Calculated properties

Sr<sub>6</sub>GaN<sub>5</sub> (space group P6<sub>3</sub>/mcm), +3% biaxial (0001) strain at constant perpendicular cell length; DFT (PBEsol); electron effective mass 0.28 m0
ordered W<sub>0.5</sub>Mo<sub>0.5</sub>O<sub>3</sub> (space group P2<sub>1</sub>), biaxially strained by -2% in the (001) plane; DFT (PBEsol) (remark: doubtful); electron effective mass 0.34 m0
Na<sub>2</sub>TaNbO<sub>6</sub> (space group R-3); DFT-LDA (remark: doubtful); electron effective mass 0.47 m0
Rb<sub>3</sub>NbTe<sub>4</sub> (space group I-42m); DFT (PBE); electron effective mass 1.23 m0
ordered Hf<sub>0.25</sub>Ti<sub>0.75</sub>O<sub>2</sub> (space group C2/m); optB88-vdW (remark: doubtful); electron effective mass 0.94 m0
K<sub>6</sub>TaNbO<sub>16</sub> (space group C2), biaxially strained by -3% in the (001) plane; DFT (PBE); electron effective mass 3.78 m0
NbS2Cl2 (space group C2/m), -2.4% uniaxial strain along [100], other dimensions held; r2SCAN+D3(BJ) (remark: doubtful); electron effective mass 2.34 m0
K<sub>2</sub>TlBiCl<sub>6</sub> (space group Fm-3m); DFT (PBEsol); electron effective mass 0.27 m0
ordered Sn<sub>0.25</sub>Si<sub>0.75</sub>O<sub>2</sub> (space group P2/m), +1.6% biaxial (001) strain at constant perpendicular cell length; DFT (PBE); electron effective mass 0.39 m0
SrGe<sub>2</sub>O<sub>5</sub> (space group P-1); DFT-LDA; electron effective mass 0.32 m0
LaSb5O12 (space group R-3m), +2.4% biaxial strain in the (0001) plane; DFT (r2SCAN) (remark: doubtful); electron effective mass 0.94 m0
WSSe, nanosheet, isotropic in-plane strain of -2%; DFT (r2SCAN); electron effective mass 0.60 m0
ZnCdSc<sub>4</sub>O<sub>8</sub> (space group F-43m); DFT (r2SCAN); electron effective mass 0.41 m0
ordered AlP<sub>0.5</sub>As<sub>0.5</sub> (space group P-4m2), constrained to the Ga<sub>2</sub>PAs lattice; DFT (PBEsol); electron effective mass 0.29 m0
beta-GaN; DFT (PBE); electron effective mass 0.16 m0; vs lab value: electron mass = 0.15 m_e (zincblende)
monoclinic Li<sub>2</sub>MnO<sub>3</sub>, biaxially strained by -1.5% in the (001) plane; DFT-LDA (remark: doubtful); electron effective mass 3.25 m0
Sc<sub>2</sub>GeSb<sub>2</sub>Se<sub>7</sub> (space group P-3m1), biaxially strained by -0.75% in the (0001) plane; rev-vdW-DF2 (remark: doubtful); electron effective mass 0.30 m0
K<sub>2</sub>MnS<sub>2</sub> (space group Ibam), +0.8% strain applied along the [100] axis; DFT (PBEsol); electron effective mass 4.01 m0
Bi<sub>2</sub>Te<sub>2</sub>Se, nanosheet, isotropic in-plane strain of +0.8%; SCAN; electron effective mass 0.10 m0
ZrSn3S8, sheet, -1.5% uniaxial strain in its plane, at right angles to a shortest lattice vector; DFT-LDA (remark: doubtful: the differences between the cells may be largely numerical noise or rounding); electron effective mass 0.35 m0
beta-LiAlH<sub>4</sub>, -1% strain applied along the [001] axis; LAK; electron effective mass 0.56 m0
NbMnCoAl (space group F-43m); DFT (r2SCAN); electron effective mass 1.00 m0
cubic perovskite SrTiO<sub>3</sub>, biaxially strained by +1.5% in the (001) plane; AM05; electron effective mass 0.57 m0; vs lab value: SrTiO3 (Pm-3m): electron mass = 1.5 mₑ (a cyclotron mass, at a low temperature, by quantum oscillations, on electron-doped single crystals)
In3ScAl2N6 (space group P31m), -1.6% uniaxial strain along [11-20]; DFT (PBE); electron effective mass 0.19 m0
Ba<sub>2</sub>BiTaO<sub>6</sub> (space group R-3), -3% biaxial (0001) strain at constant perpendicular cell length; DFT (r2SCAN); electron effective mass 0.51 m0
MgGe<sub>2</sub>ZrO<sub>5</sub> (space group P3m1), biaxially strained by +1.5% in the (0001) plane; rVV10; electron effective mass 0.84 m0
ordered In<sub>0.5</sub>Al<sub>1.5</sub>O<sub>3</sub> (space group R3); DFT-LDA; electron effective mass 0.37 m0
SnGeSi<sub>4</sub>N<sub>8</sub> (space group Pm); DFT (PBE); electron effective mass 0.42 m0
LaYSc<sub>2</sub>O<sub>6</sub> (space group P4/mmm); RPBE; electron effective mass 0.80 m0
Sr2ZrTiO6 (space group P4/mmm); DFT (r2SCAN); electron effective mass 0.65 m0
LuCuAsI (space group P3m1); DFT (PBEsol) (remark: doubtful); electron effective mass 0.20 m0
Zn<sub>2</sub>SnSiO<sub>6</sub> (space group R3), biaxially strained by +3% in the (11-20) plane; GLLB-SC; electron effective mass 0.28 m0